In₂GaAsSb₂ (P3m1, no. 156), 1.5 GPa by DFT (PBE) → length of lattice vector a 4.443 Å, lattice constant c 10.89 Å, density ρ 5.508 g/cm3, average nearest-neighbor distance 2.667 Å, minimum distance from Ga to its nearest neighbors 2.658 Å, maximum first-shell bond length around gallium 2.700 Å
Sr₂CuO₃ (Immm, no. 71), uniaxially strained by -0.75% along [010] by r2SCAN meta-GGA → length of lattice vector a 3.520 Å, cell parameter along the b axis 3.903 Å, lattice constant c 12.66 Å, density ρ 5.474 g/cm3, average nearest-neighbor distance 2.141 Å, minimum distance from Cu to its nearest neighbors 1.951 Å; vs measured: Sr2CuO3 (Immm): a = 3.503, b = 3.916, c = 12.716 Å (diffraction, on the paper's own axes)
ZrTi₂O₆ (C2, no. 5), under biaxial strain of -0.75% in the (100) plane by DFT (PBEsol) → length of lattice vector a 10.33 Å, cell parameter along the b axis 5.686 Å, lattice constant c 6.359 Å, density ρ 2.516 g/cm3, average nearest-neighbor distance 1.823 Å, minimum distance from Zr to its nearest neighbors 1.954 Å; vs measured: unstrained ZrTi2O6 (srilankite, Pbcn): density = 4.77 g/cm³
In₂Ga₂NAs₃ (Pm, no. 6), under biaxial strain of +0.5% in the (100) plane by DFT (PBEsol) → length of lattice vector a 6.516 Å, cell parameter along the b axis 3.889 Å, lattice constant c 6.934 Å, density ρ 5.746 g/cm3, average nearest-neighbor distance 2.298 Å, minimum distance from In to its nearest neighbors 2.180 Å
ordered GaP₀.₂₅As₀.₇₅ (P3m1, no. 156), 4.5 GPa by DFT (PBE) → length of lattice vector a 3.927 Å, lattice constant c 12.95 Å, density ρ 5.133 g/cm3, average nearest-neighbor distance 2.399 Å, minimum distance from Ga to its nearest neighbors 2.353 Å, maximum first-shell bond length around gallium 2.446 Å
SrPbBr₄ (P4/nmm, no. 129), 4 GPa by r2SCAN+D3(BJ) → length of lattice vector a 5.464 Å, lattice constant c 11.13 Å, density ρ 6.139 g/cm3, average nearest-neighbor distance 2.959 Å, minimum distance from Pb to its nearest neighbors 2.836 Å, maximum first-shell bond length around lead 2.916 Å
K₂SeBr₆ (Fm3̄m, no. 225), 1 GPa by r2SCAN meta-GGA → length of lattice vector a 10.30 Å, density ρ 3.866 g/cm3, average nearest-neighbor distance 2.804 Å, minimum distance from Se to its nearest neighbors 2.565 Å, maximum first-shell bond length around selenium 2.565 Å, dilatation ΔV/V -5.110 %; vs measured: K2SeBr6 (K2PtCl6 type (J1_1), Fm-3m) at ambient pressure: a = 10.38 Å
K2V8O17 (C2/m) by PBE+U → length of lattice vector a 15.70 Å, cell parameter along the b axis 3.867 Å, lattice constant c 11.94 Å, angle β between the conventional lattice vectors a and c 96.10 deg
GaAlO₃ (R32, no. 155), under biaxial strain of -2% in the (0001) plane by DFT (PBEsol) → length of lattice vector a 4.798 Å, lattice constant c 13.41 Å, density ρ 5.392 g/cm3, average nearest-neighbor distance 1.878 Å, minimum distance from Al to its nearest neighbors 1.855 Å, maximum first-shell bond length around aluminum 1.967 Å
WMoO6 (P21), -2% biaxial strain in the (001) plane by r2SCAN meta-GGA → length of lattice vector a 3.859 Å, cell parameter along the b axis 7.443 Å, lattice constant c 7.699 Å, density ρ 5.643 g/cm3, average nearest-neighbor distance 1.780 Å, minimum distance from W to its nearest neighbors 1.769 Å
PrCoGa₃ (C2/m, no. 12) by DFT (PBE) → length of lattice vector a 11.22 Å, cell parameter along the b axis 4.251 Å, lattice constant c 8.576 Å, angle β between the conventional lattice vectors a and c 113.8 deg
KVOF₃ (C2/m, no. 12) by PBE+U → length of lattice vector a 13.93 Å, cell parameter along the b axis 7.713 Å, lattice constant c 7.361 Å, angle β between the conventional lattice vectors a and c 104.9 deg
Sr₃Ti₂HfO₉ (P4/mmm, no. 123) by DFT (PBE) → length of lattice vector a 4.026 Å, lattice constant c 11.97 Å, density ρ 5.827 g/cm3, average nearest-neighbor distance 2.141 Å
Y2ScAlO6 (P4/mmm) by DFT (PBEsol) → length of lattice vector a 3.856 Å, lattice constant c 7.587 Å, density ρ 5.090 g/cm3, average nearest-neighbor distance 2.028 Å
Fe₅Ni (C2/m, no. 12), uniaxially strained by -1.2% along [010] by DFT (PBEsol) → length of lattice vector a 8.893 Å, cell parameter along the b axis 2.805 Å, lattice constant c 5.608 Å, density ρ 8.455 g/cm3, average nearest-neighbor distance 2.426 Å, minimum distance from Fe to its nearest neighbors 2.425 Å
CdBe₄SSe₄ (Imm2, no. 44) by DFT (PBEsol) → length of lattice vector a 3.669 Å, cell parameter along the b axis 3.695 Å, lattice constant c 26.87 Å, density ρ 4.526 g/cm3, average nearest-neighbor distance 2.236 Å
YTaO4 (P-4m2), at 2.5 GPa by DFT (PBEsol) → length of lattice vector a 3.544 Å, lattice constant c 5.301 Å, density ρ 8.324 g/cm3, average nearest-neighbor distance 2.096 Å, mean Y-site bond distance (CN = 4) 2.169 Å; vs measured: YTaO4 (phase not stated) at ambient pressure: density = 7.5 g/cm³ (Nb-activated phosphor)
ordered Hf₀.₅Zr₀.₅NbO₄ (Amm2, no. 38), under biaxial strain of -2% in the (001) plane by r2SCAN meta-GGA → length of lattice vector a 3.494 Å, cell parameter along the b axis 6.985 Å, lattice constant c 10.35 Å, density ρ 7.673 g/cm3, average nearest-neighbor distance 2.026 Å, minimum distance from Hf to its nearest neighbors 2.025 Å
W₅Mo (Cmmm, no. 65) by DFT (PBE) → length of lattice vector a 3.180 Å, cell parameter along the b axis 4.512 Å, lattice constant c 13.45 Å, density ρ 17.47 g/cm3, average nearest-neighbor distance 2.747 Å, minimum distance from Mo to its nearest neighbors 2.742 Å
ordered W₀.₅Mo₀.₅Te₂ (P2₁/m, no. 11), uniaxially strained by +3% along [100] by PBE+D3(BJ) → length of lattice vector a 6.485 Å, cell parameter along the b axis 3.455 Å, lattice constant c 13.29 Å, density ρ 8.842 g/cm3, average nearest-neighbor distance 2.736 Å, minimum distance from Mo to its nearest neighbors 2.699 Å
NaCrWS₄ (P2/m, no. 10) by DFT (PBE) → length of lattice vector a 5.750 Å, cell parameter along the b axis 3.385 Å, lattice constant c 7.412 Å, density ρ 4.597 g/cm3, average nearest-neighbor distance 2.460 Å, angle β between the conventional lattice vectors a and c 104.3 deg
V2MoO6 (P42/mnm) by DFT (PBEsol) → length of lattice vector a 4.663 Å, lattice constant c 8.231 Å, density ρ 5.453 g/cm3, average nearest-neighbor distance 1.911 Å
LiBSe₂ (Cm, no. 8), 10 GPa by DFT (PBEsol) → length of lattice vector a 6.859 Å, cell parameter along the b axis 3.193 Å, lattice constant c 5.917 Å, density ρ 4.756 g/cm3, average nearest-neighbor distance 2.029 Å, minimum distance from Li to its nearest neighbors 2.415 Å
YScAlN₃ (Imm2, no. 44), uniaxially strained by -1.2% along [001] by DFT (PBEsol) → length of lattice vector a 3.147 Å, cell parameter along the b axis 4.647 Å, lattice constant c 9.328 Å, density ρ 4.939 g/cm3, average nearest-neighbor distance 2.146 Å, minimum distance from Y to its nearest neighbors 2.288 Å
ScInAl₂O₆ (R3, no. 146) by DFT (PBEsol) → length of lattice vector a 5.127 Å, lattice constant c 13.58 Å, density ρ 4.989 g/cm3, average nearest-neighbor distance 1.963 Å
ordered Na₀.₅Li₀.₅AuGe (Imm2, no. 44), under biaxial strain of +1.6% in the (100) plane by r2SCAN meta-GGA → length of lattice vector a 4.242 Å, cell parameter along the b axis 7.042 Å, lattice constant c 7.717 Å, density ρ 8.198 g/cm3, average nearest-neighbor distance 2.685 Å, minimum distance from Li to its nearest neighbors 2.984 Å
TaSnSe₄ (P3̄m1, no. 164), under biaxial strain of -3% in the (0001) plane by PBE+D3(BJ) → length of lattice vector a 3.538 Å, lattice constant c 12.35 Å, density ρ 7.632 g/cm3, average nearest-neighbor distance 2.633 Å, minimum distance from Se to its nearest neighbors 2.612 Å, maximum first-shell bond length around selenium 2.655 Å
Cu₂ZnHfSe₄ (I4̄, no. 82), uniaxially strained by +2% along [001] by DFT (PBEsol) → length of lattice vector a 5.575 Å, lattice constant c 11.57 Å, density ρ 6.345 g/cm3, average nearest-neighbor distance 2.424 Å, minimum distance from Se to its nearest neighbors 2.401 Å, maximum first-shell bond length around selenium 2.526 Å
ordered HgSe₀.₂₅Te₀.₅S₀.₂₅ (Aem2, no. 39), under biaxial strain of -1.5% in the (001) plane by DFT (PBEsol) → length of lattice vector a 8.743 Å, cell parameter along the b axis 8.718 Å, lattice constant c 12.79 Å, density ρ 7.964 g/cm3, average nearest-neighbor distance 2.641 Å, minimum distance from Te to its nearest neighbors 2.795 Å
TiSiC₂ (P3m1, no. 156), under biaxial strain of +1.6% in the (0001) plane by DFT (PBEsol) → length of lattice vector a 3.255 Å, lattice constant c 20.52 Å, density ρ 3.528 g/cm3, average nearest-neighbor distance 1.928 Å, minimum distance from Ti to its nearest neighbors 1.978 Å, maximum first-shell bond length around titanium 2.090 Å
B1 LiCl by r2SCAN meta-GGA → length of lattice vector a 5.091 Å, density ρ 2.134 g/cm3, average nearest-neighbor distance 2.546 Å, shortest interatomic distance involving Li 2.546 Å; vs measured: a = 5.143 Å (X-ray diffraction), density = 2.07 g/cm³ (theoretical density)
theta-TaN, uniaxially strained by +3.6% along [0001] by DFT (PBE) → length of lattice vector a 2.934 Å, lattice constant c 3.002 Å, density ρ 14.47 g/cm3, average nearest-neighbor distance 2.263 Å, minimum distance from Ta to its nearest neighbors 2.263 Å, maximum first-shell bond length around tantalum 2.263 Å; vs measured: unstrained TaN (P-6m2): a = 2.94, c = 2.89 Å (single crystal, single-crystal XRD); unstrained TaN (hexagonal): density = 13.7 g/cm³ (298 K)